Ni2Na2Ge2O7 (Ama2)
functional: DFT-r2SCAN
net magnetic moment μ: 0.31 μ_B/atom

InAu (Fm-3m)
functional: DFT-PBE
bulk modulus B_0: 61 GPa

AlBiSc2O6 (P-6m2)
functional: DFT-PBEsol
mass density: 5.478 g/cm3
average nearest-neighbour interatomic distance: 2.034 Å
lattice constant a: 3.549 Å
unit-cell edge length c: 11.72 Å
average distance from the Bi site to its 5 nearest neighbors: 2.180 Å

Co2Ir (P3m1), +1% uniaxial deformation along [1-100]
functional: DFT-PBE
electronic DOS in a window of about ±0.4 eV centered on the Fermi energy: 1.165 states/eV per atom
largest local magnetic moment (spin contribution): 1.723 Bohr magnetons
strain energy: 1.382 meV atom⁻¹
uniaxial stress (+ tensile, − compressive): 3.524 GPa

Si2C3 (I-4m2)
functional: DFT (LDA)
hole conductivity effective mass (directional harmonic mean): 0.569 m₀

ZrSnTe4, sheet
functional: DFT-PBE
electronic DOS in a window of about ±0.2 eV centered on the Fermi energy: 0.344 states/eV per atom

enargite-type copper selenophosphate, biaxial ε_∥ = -1%, (100) plane
functional: HSEsol
calculated energy gap: 1.10 eV
observed: Cu3PSe4 (Pmn21): optical gap = 1.4 eV (at room temperature, by diffuse reflectance, on a powder)

BiBa2 (I4/mmm), under biaxial strain of +2% in the (001) plane, other dimensions fixed
functional: DFT-PBE
average nearest-neighbour interatomic distance: 3.658 Å
minimum first-shell distance around Ba: 3.604 Å
longest Ba–neighbour distance in the first coordination sphere: 4.733 Å

ZnCd3I8, 2D sheet
functional: DFT (LDA)
IP: 6.27 eV

VTaS5 (Pm), under an applied pressure of 1 GPa
functional: SevenNet-l3i5 (machine-learned potential)
volume: 20.7 A^3/atom

Hf3TiO8 (P2/m)
functional: r2SCANh
calculated energy gap: 3.56 eV

palladium monosilicide (P213)
functional: DFT-PBEsol
mass density: 7.928 g/cm3
average nearest-neighbour interatomic distance: 2.561 Å
lattice constant a: 4.830 Å
average distance from the Pd site to its 7 nearest neighbors: 2.584 Å
observed: PdSi (Pnma): density = 7.69 g/cm³